Calculated properties

| Formula | Space group | Case | Method | Result | expt. |
|---|---|---|---|---|---|
| aluminum nitride | R3m | - | SCAN | computed widest gap near the Fermi level 4.460 eV; computed gap between filled and empty levels 4.460 eV | AlN (wurtzite, P63mc): band gap 6.28 eV (300 K) |
| (001) CdCa2O3 surface | Immm | 5.0 Å thick film | r2SCAN+D3(BJ) | ionization potential 3.0 eV | - |
| NiBaGe | P4/nmm | - | r2SCAN | volume 28 Å³ per atom | NiBaGe (Pnma): volume 25.03 Å³/atom (293 K, diffraction) |
| W2NbTaC3 | R3m | nitrogen atom occupying a carbon lattice site (N_C) (site 3 of 3), 1-in-12 replacement | r2SCAN | substitution energy -0.8 eV | - |